Calculated properties

In experiments on unstrained CdGa2Se4 (I-4), the electron mass is 0.14 m_e (single crystal, 13 K, analysis of measured exciton spectra).
Task: estimate the mBJ result for defect chalcopyrite CdGa2Se4 (+4.5% (001) biaxial strain, out-of-plane dimension fixed).
Answer: electron effective mass 0.23 electron masses

Task: estimate the r2SCAN meta-GGA result for fluorite-type LuH2 (Fm-3m, cubic).
Answer: bulk modulus 97 GPa

Experimentally, Li2AgBi (F-43m) has a volume of 19.10 Å³/atom (diffraction).
Task: estimate the DFT-LDA result for Li2AgBi (Fm-3m, cubic).
Answer: volume 17.1 Å³ per atom

Q: What does RPBE give for W3AlC2 (P63/mmc, hexagonal) (remark: doubtful: it includes the strain energy of another functional's geometry)?
A: The formation energy is 0.13 eV per atom.

Q: What does PET-MAD-S 1.6 (machine-learned potential) give for K2Ag2SeTe (P4mm, tetragonal)?
A: The bulk modulus is 28 GPa.

Q: What does LAK give for ordered W0.5Mo0.5Si2 (Cmmm, orthorhombic) (remark: doubtful)?
A: The density of states within about 0.2 eV of the Fermi level is 0.064 states/eV per atom.

Experiment gives SiC (P63mc) a band gap of 3.2 eV (2H).
Task: estimate the PBE0@PBE result for 2H-SiC (P63mc).
Answer: calculated band gap 3.85 eV

Q: What does DFT (PBEsol) give for La2MnFeO6 (Fm-3m, cubic) (remark: doubtful)?
A: The density of states within about 0.2 eV of the Fermi level is 0.255 states/eV per atom and the spin polarisation near the Fermi level is -97.27 %.

Q: What does PET-MAD-S 1.6 (machine-learned potential) give for WC-type HfS (P-6m2)?
A: The volume is 17.1 Å³ per atom.

Task: estimate the DFT (PBE) result for ScAl3O6 (R3, rhombohedral).
Answer: formation energy -3.10 eV per atom

Q: What does rigid-ion Morse (force field) give for SrSc2ZrO6 (Pmc21, orthorhombic)?
A: The shear modulus (Hill average) is 83.17 GPa, the Young's modulus (Hill average) is 216.4 GPa, the Poisson's ratio (Hill average) is 0.301, the longitudinal speed of sound in a polycrystal is 7.685 km/s, the transverse speed of sound in a polycrystal is 4.100 km/s and the elastic Debye temperature is 591.7 K.

Task: estimate the PET-MAD-S 1.6 (machine-learned potential) result for Sc3InN4 (R-3m) (-1.5% uniaxial strain along [0001]).
Answer: volume 11.5 Å³ per atom